kesterite CZTS by B3LYP → calculated Eg (direct) 1.506 eV
MnFeB2O6 (P-1) by r2SCAN → largest on-site spin moment 4.160 μB
K3Mo2OBr10 (I4/mmm) by PBE → magnetic moment 0.19 μB per atom
Al5InN6 (P31m) by r2SCAN+D3(BJ)-ATM → lowest zone-centre optic mode frequency (negative when imaginary) 177.4 cm⁻¹
ordered Sn0.5Si0.5O2 (Cmmm), +1.5% biaxial strain parallel to (001) by rigid-ion Morse (force field) → energy relative to the unstrained structure 6.662 meV/atom, average in-plane stress (tensile positive) 6.908 GPa
1T-tungsten disulfide, at 0.5 GPa by GFN1-xTB (tight binding) → mean atomic volume 16.1 Å³ per atom; vs experiment: WS2 (R3m) at ambient pressure: volume = 17.74 Å³/atom (diffraction)
ordered AlTe0.5Se0.5 (R3m) by PBE+D3 (remark: doubtful) → me* 0.41 m0
Na2MnO3 (C2/m) by r2SCAN (remark: not the ground state) → mean distance between the manganese site and the 6 closest atoms 1.943 Å